First-principles data

NbTa2VC3 (space group R3m) | r2SCAN meta-GGA | ρ 10.91 g/cm³ | ⟨d_NN⟩ 2.155 Å | unit-cell edge length a 3.092 Å | c-axis lattice parameter 29.90 Å | mean Nb-site bond distance (CN = 3) 2.145 Å
Au3CrNi4 (space group I4/mmm), at the lattice parameters of CrPt4Au3 | PBEsol+DMFT | calculated bandgap 0.0 eV
LiS8 (space group Cm), P = 4.5 GPa | DFT (PBEsol) | volume per atom 18 A^3/atom
Sr4SO3 (space group P-43m) | HSE06 hybrid DFT | calculated lowest direct band-gap energy E_dir 3.708 eV
CuGeP2 (space group I-42d) | DFT (PBEsol) | volume per atom 18 A^3/atom
As4Ni3PtTi3 (space group Cm) | evGW0@r2SCAN | calculated lowest direct band-gap energy E_dir 1.226 eV
Co4Ir4RhTi3 (space group P2/m) | r2SCAN meta-GGA | net spin moment 0.6 Bohr magnetons per atom
C2HfTa (space group C2/m) | PET-MAD-S 1.6 (machine-learned potential) (remark: without LO-TO splitting) | ω_max(Γ) 659 cm^-1
Se2Ta (space group P-6m2), ε_biax = +3% in the (0001) plane | rev-vdW-DF2 | volume per atom 23 A^3/atom; vs observed: unstrained Se2Ta (P63/mmc): volume = 21.67 Å³/atom (diffraction)
Hf4S8Te2V (space group P3m1) | rVV10 | bulk modulus B 36 GPa
Cr2Au3Cu (space group P4/mmm) | DFT (PBEsol) (remark: not the ground state) | E_form 0.2 eV per atom
Ba2CePuO6 (space group Fm-3m) | MGGAC (remark: doubtful) | calculated bandgap 0.0 eV